Computed values

zinc-blende InAs
functional: optB88-vdW
remark: doubtful: the k-mesh, or the interpolation on it, may be too coarse
shear modulus (Hill average): 18.36 GPa
Young's modulus (Hill average): 48.88 GPa
elastic constant C11: 65.27 GPa
elastic constant C12: 39.84 GPa
elastic constant C44: 23.49 GPa
Poisson's ratio (Hill average): 0.331
experiment: shear modulus 28 GPa, Young's modulus 74 GPa, C11 83.29 GPa (zinc blende, 300 K), C12 45.26 GPa, C44 39.59 GPa (zincblende, 298 K, n-type, ultrasound), Poisson's ratio 0.3

BiInO3 (space group R32)
functional: GGA-PBEsol
lattice constant a: 5.792 Å
lattice constant c: 15.11 Å

cubic SrTiO3 (space group Pm-3m), neutral Ti-on-Sr antisite, 40-atom cell, from the pure elements
functional: GGA-PBE
remark: doubtful: it includes the strain energy of another functional's geometry
defect formation energy: 4.73 eV

TiCrC2 (space group R-3m)
functional: MACE-MPA-0 (machine-learned potential)
shear modulus (Hill average): 167.7 GPa
Young's modulus (Hill average): 418.4 GPa
elastic constant C11: 464.1 GPa
elastic constant C12: 158.2 GPa
elastic constant C13: 182.0 GPa
elastic constant C33: 519.6 GPa

HgZnSSe (11-20) (space group P3m1), 4.0-Å-thick slab
functional: r2SCAN+D4
remark: doubtful: it includes the strain energy of another functional's geometry
surface energy: 0.28 J/m²

Mg2AlIn3S8 (space group R-3m)
functional: GGA-PBE
mean electron mass: 0.39 electron masses

CoNiCu (space group P3m1), Cu_Co[0], 27-atom supercell, elemental reference states
functional: DFT-LDA
defect formation energy: 0.06 eV

NbMoN2 (space group P-6m2), (11-20) surface, 7.3 Å film
functional: PW91
work function: 3.82 eV

Ge3Si3N8 (space group Cc), neutral Si-on-Ge antisite (site 1 of 3), 28-atom cell
functional: HSE06@PBE
calculated widest gap near the Fermi level: 4.691 eV
calculated gap between filled and empty levels: 4.691 eV

WP (11-20) (space group P-6m2), 11.2-Å-thick slab
functional: DFT-LDA
calculated band gap: 0.00 eV
experiment: bulk WP (B31, Pnma): band gap 0 eV (a metal, no gap)

Sb4TeS5, two-dimensional crystal
functional: PET-MAD-S 1.6 (machine-learned potential)
remark: doubtful: it relaxed to a cell whose proportions differ from the given one's by over 8%
energy of mixing from Sb2Te3 and Sb2S3 as such sheets: 36.97 meV/atom

ZrNCl (space group R-3m), sheet, 1 layer
functional: r2SCAN meta-GGA
electron affinity: 4.75 eV